We ran DFT-PBEsol on CdGeIn4O8 (space group #160) and found that its computed minimum direct energy gap is 1.071 eV.
When tricalcium dinitride (space group #164) is calculated with DFT-HSE06, the computed minimum direct energy gap is 2.896 eV. Measurements on Ca3N2 (α, anti-bixbyite, Ia-3) find a band gap of 1.55 eV.
When As4Bi2Ga3In3 (space group #156) is calculated with DFT-PBEsol (remark: without LO-TO splitting), the maximum zone-center phonon frequency (no LO-TO splitting) is 238 cm⁻¹.
We ran DFT-PBEsol on delafossite CuAlO2 (space group R-3m) (+0.8% uniaxial strain along [11-20]) (remark: without LO-TO splitting) and found that its maximum zone-center phonon frequency (no LO-TO splitting) is 751 cm⁻¹. Measurements on unstrained CuAlO2 (delafossite 3R, R-3m) find a highest zone-centre phonon of 773 cm⁻¹ (powder, 300 K, Raman spectroscopy).
We ran DFT-PBEsol on Ti5Co (space group P4/mmm) (remark: without LO-TO splitting) and found that its maximum zone-center phonon frequency (no LO-TO splitting) is 296 cm⁻¹.
We ran DFT-r2SCAN on C2TaV (space group #166) (in the HfTaC2 lattice) and found that its density of states within about 0.2 eV of the Fermi energy is 0.496 states/eV per atom, its average Fermi velocity is 4.103 10⁵ m/s, its Drude plasma energy ħω_p averaged over directions is 4.659 eV, its ħω_p,ab is 5.006 eV, its c-axis unscreened plasma energy is 3.875 eV and its product of resistivity and electron mean free path, averaged over directions is 10.58 10⁻¹⁶ Ω m².
We ran DFT-PBEsol on WSnS2Te2 (space group C2) and found that its volume per atom is 34.6 Å3/atom.
We ran r2SCAN+SOC on AlC2MgV4 (space group #187) and found that its formation energy from the elements is -0.47 eV per atom.